DFT results

We ran r2SCAN on CaCu5 (P6/mmm) and found that its enthalpy of formation is -0.12 eV atom⁻¹.
We ran r²SCAN+U on Sr6LaMn(BO3)6 (P-1) and found that its enthalpy of formation is -3.10 eV atom⁻¹.
When InBi2S4 (R-3m) is calculated with r²SCAN+rVV10, the enthalpy of formation is -0.43 eV atom⁻¹.
When NiMnSb2O6 (C2/c) is calculated with r²SCAN+U, the enthalpy of formation is -1.45 eV atom⁻¹.
When Ir8La3Li (R3m) is calculated with r2SCAN, the enthalpy of formation is -0.61 eV atom⁻¹.
When Li4NiAs2O8 (P21/c) is calculated with r²SCAN+U, the enthalpy of formation is -1.90 eV atom⁻¹.
We ran r2SCAN on NbHf3N4 (R-3m) and found that its enthalpy of formation is -1.73 eV atom⁻¹.
When YHf3N4 (R-3m) is calculated with PBEsol, the enthalpy of formation is -1.90 eV atom⁻¹.
We ran r2SCAN on Hf4N (Pm-3m) and found that its enthalpy of formation is -0.76 eV atom⁻¹.
We ran r2SCAN on CoTiGe (P-62m) and found that its enthalpy of formation is -0.57 eV atom⁻¹.
We ran vdW-DF-cx on AsTe2Se6 (C2/m) and found that its enthalpy of formation is -0.01 eV atom⁻¹.
When Zr4AsTe5 (C2/m) is calculated with r²SCAN+rVV10, the enthalpy of formation is -1.11 eV atom⁻¹.
When Zr2Co2Zn (Immm) is calculated with r2SCAN, the enthalpy of formation is -0.27 eV atom⁻¹.
We ran r2SCAN on Ir2CrTiB2 (P-62m) and found that its enthalpy of formation is -0.66 eV atom⁻¹.
We ran r²SCAN+rVV10 on Cu2Bi3Sb3O14 (R-3m) and found that its enthalpy of formation is -1.39 eV atom⁻¹.
When spinel Mg2GeO4 is calculated with r²SCAN0, the enthalpy of formation is -2.61 eV atom⁻¹.
We ran r2SCAN on ordered ZrSn0.25Si0.75 (P21/m) and found that its enthalpy of formation is -0.81 eV atom⁻¹.
We ran r2SCAN on NiNb4Ge (I422) and found that its enthalpy of formation is -0.34 eV atom⁻¹.
When Zn2Cu5Ge (I4/mmm) is calculated with revTPSS, the enthalpy of formation is -0.07 eV atom⁻¹.
When Ni2Gd2Cl (P63/mmc) is calculated with r²SCAN+rVV10, the enthalpy of formation is -0.95 eV atom⁻¹.
When ZnAg2SiO4 (Pc) is calculated with r2SCAN, the enthalpy of formation is -1.60 eV atom⁻¹.
When Gd2Cl3 (C2/m) is calculated with r2SCAN, the enthalpy of formation is -2.13 eV atom⁻¹.
We ran r²SCAN+rVV10 on 1T-ZrTe2 (P-3m1) and found that its enthalpy of formation is -1.05 eV atom⁻¹. In the lab, it shows a formation enthalpy of -294.1 kJ/mol (powder, 298.15 K, fluorine combustion calorimetry).
When Zr3ScN (Pm-3m) is calculated with r2SCAN, the enthalpy of formation is -0.77 eV atom⁻¹.
We ran r2SCAN on Sc4Zn3Ga (R-3m) and found that its enthalpy of formation is -0.48 eV atom⁻¹.
When Ni6WNb (Pmm2) is calculated with r2SCAN, the enthalpy of formation is -0.18 eV atom⁻¹.
We ran r2SCAN on Al3MgLa (I4mm) and found that its enthalpy of formation is -0.28 eV atom⁻¹.
We ran optB86b-vdW on YSb3Te6 (R3m) and found that its enthalpy of formation is -0.44 eV atom⁻¹.
When Mn3NiY4O12 (P-1) is calculated with r²SCAN+U, the enthalpy of formation is -2.95 eV atom⁻¹.
We ran r²SCAN+rVV10 on 2H-MoS2 and found that its enthalpy of formation is -0.99 eV atom⁻¹. As measured, it has a formation enthalpy of -65.8 kcal/mol (298 K, crystalline, fluorine bomb calorimetry).
When TaRb3O4 (Pnma) is calculated with HSE06, the enthalpy of formation is -2.25 eV atom⁻¹.
When VPbO3 (P4mm) is calculated with r2SCAN, the enthalpy of formation is -2.13 eV atom⁻¹.